DFT results

Calculations on Sc12Zr24C24N12F (R3) (no spin) with r2SCAN yield a formation energy per atom of -1.23 eV/atom. Calculations on 12R-Mn3CeBa4O12 with r2SCAN+U yield a largest local moment of 2.55 Bohr magnetons, a magnetisation μ0M of 0.00 T and an energy of the lowest non-ferromagnetic order relative to the ferromagnetic state of -28 meV per magnetic atom. With r2SCAN, we obtain for Rh5Mn (Cmmm, orthorhombic) a shear modulus of elasticity of 132 GPa and a modulus of elasticity in tension of 332 GPa. With r2SCAN, we obtain for α-Mo3Gd2O12 a volume of 13.8 Å³ per atom. Experimentally, it has a volume of 13.74 Å³/atom (300 K, diffraction). Calculations on PbRh2Ba2(114) surface (Immm, orthorhombic) with r2SCAN yield a surface energy per unit area of 0.55 J m-2. Calculations on Zr2Sr3O7 (I4/mmm, tetragonal) with HSE06 yield a volume of 14.9 Å³ per atom. Calculations on Gd8TaNb7O32 (C2) with r2SCAN yield a formation energy per atom of -3.42 eV/atom. Calculations on Cu4PdGd(211) surface (F-43m, cubic) with r2SCAN yield a surface energy per unit area of 1.57 J m-2. With a search for surface states (r2SCAN), we obtain for BeCu2GeTe4 (I-4, tetragonal) (face: (1 0 2)) (remark: a narrow gap among heavy atoms, without spin-orbit coupling) a calculated surface bandgap Eg of 0.00 eV. Calculations on Bi3AsTe3 (R3m) with HSE06+D3 yield a net magnetization of 0.00 μ_B/atom. With r2SCAN, we obtain for SrFe2P4O14(110) surface (P-1, triclinic) a surface energy per unit area of 1.00 J m-2. Calculations on AgGaTe2 (I-42d) with a search for surface states (r2SCAN+rVV10) (remark: may differ on a face or cut of like energy) yield a calculated intrusion of empty surface bands into the bulk gap of 0.00 eV, a calculated extension of filled surface states into the gap from the valence band edge of 0.00 eV and a calculated combined extension of occupied and unoccupied surface states into the gap of 0.00 eV. With a learned potential, on slabs that it relaxed and DFT didn't, we obtain for orthorhombic CoMnSi (Pnma, orthorhombic) a weighted surface energy ⟨γ⟩ from the Wulff construction (slabs optimised with an ML potential, not with DFT) of 2.30 J m-2, a fractional contribution of the dominant facet family to the Wulff surface area, using MLFF-relaxed rather than DFT-relaxed slabs of 29 %, a Wulff shape flatness (MLIP-relaxed slabs, no DFT relaxation) of 1.046, an equilibrium crystal shape (ECS) elongation from MLFF-relaxed slabs without DFT relaxation of 1.08 and an equilibrium morphology sphericity (slabs optimised by ML potential, not by DFT) of 0.97. With r2SCAN, we obtain for NbTi5C3 (C2/m, monoclinic) a volume of 13.3 Å³ per atom. With DD-r2SCANH with spin-orbit coupling, we obtain for GaAlN2 (P3m1) a calculated band gap of 5.00 eV. With DD-r2SCANH with spin-orbit coupling, we obtain for TlKO (C2/m, monoclinic) a calculated band gap of 2.56 eV. Calculations on MoGa15Si8Te8 (C2) with r2SCAN+rVV10 yield a net magnetization of 0.00 μ_B/atom. With r2SCAN, we obtain for Ga2Rh2Sr(101) surface (Fddd, orthorhombic) a surface energy per unit area of 1.16 J m-2. With r2SCAN, we obtain for the (20-21) surface of YPd6Si4 (P-6m2) an Ead of H using r²SCAN of -0.62 eV, an Ead of S using r²SCAN of -1.811 eV and a r2SCAN adsorption energy of H relative to that of S of 1.19 eV. Calculations on CoV5 (Cmmm, orthorhombic) (pH: 7) with a Pourbaix diagram (r2SCAN, with tabulated energies of ions and oxides) yield an aqueous decomposition free energy ΔG_pbx at 1.23 V and pH 7 of 6.77 eV/atom, a proportion of atoms other than O and H forming aqueous or gaseous species at 1.23 V and pH 7 of 83 % and a V(O-containing solid products)/V(parent) at pH 7, E = 1.23 V of 0.4. With r2SCAN, we obtain for GaBa3N (Pnma, orthorhombic) a density of 4.93 g/cm³, a crystal binding energy relative to isolated atoms of 3.18 eV/atom and a DOS at EF of 0.385 per eV per atom. With r2SCAN+rVV10, we obtain for the neutral arsenic vacancy in CsAsSe3 (P2_1, monoclinic) a total magnetic moment difference (cell with one vacancy minus perfect cell) of 1 Bohr magnetons. With r2SCAN+U, we obtain for Sr16V7SiO32 (P-1) a density of 5.21 g/cm³ and an energy relative to the most stable decomposition products of 25 meV per atom. With r2SCAN, we obtain for Zn2Na2O3(110) surface (P4_32_12, tetragonal) a surface energy per unit area of 0.78 J m-2. Calculations on SnPbTe2 (R-3m, rhombohedral) with HSE06 yield a calculated min. direct gap of 0.66 eV. With r2SCAN, we obtain for the (411) surface of Ca3Ir4Ge4 (I-43m) a surface energy per unit area of 1.38 J m-2. With r2SCAN+rVV10, we obtain for SnMgF6 (R-3, rhombohedral) a shear modulus of elasticity of 34 GPa and a modulus of elasticity in tension of 74 GPa. Calculations on Zn2MgTe3 (Cc, monoclinic) with r2SCAN+rVV10 yield a formation energy per atom of -0.68 eV/atom. Calculations on Zn2GeSiN4 (P2_1, monoclinic) with HSE06 yield a calculated min. direct gap of 4.18 eV, a calculated Eg (with SOC) of 4.18 eV, a density of 5.52 g/cm³ and an energy relative to the most stable decomposition products of 6 meV per atom. Calculations on CsAsSe2 (P21/c) with r2SCAN+rVV10 yield a bulk elastic modulus of 16 GPa. Calculations on CrOBr (Pmmn, orthorhombic) with r2SCAN+rVV10 (remark: the magnetic order is undecided) yield a largest local moment of 2.44 Bohr magnetons, a magnetisation μ0M of 0.67 T and an energy of the lowest non-ferromagnetic order relative to the ferromagnetic state of 0.0 meV per magnetic atom. Calculations on Al2CaO4 (P2_1/m, monoclinic) with r2SCAN+U, scaled to measurement yield a r²SCAN+U emission energy Eem of Mn²⁺ of 1.81 eV.